Computed values

- Sc2Nb2AuCu [Cm]: PET-OMAD-S (machine-learned potential) lowest zone-centre optic mode frequency (negative when imaginary) 56.96 cm^-1
- α-quartz BeF2 [P3121], +2.25% shear strain between [11-20] and [0001]: DFT-PBE strain-induced change in total energy 0.529 meV/atom, shearing stress 0.620 GPa
- trigonal S7SeVW3 [P3m1, trigonal]: DFT (LDA) total magnetic moment per atom 0.03 μ_B/atom
- cubic Ba2IrO6Sr [Fm-3m, cubic], -1% uniaxial strain along [001]: PET-OMat-S (machine-learned potential) (remark: not the ground state) mean atomic volume 16.2 Å^3/atom; vs measured: unstrained Ba2IrO6Sr (R-3m): volume 15.63 Å³/atom (298 K, diffraction)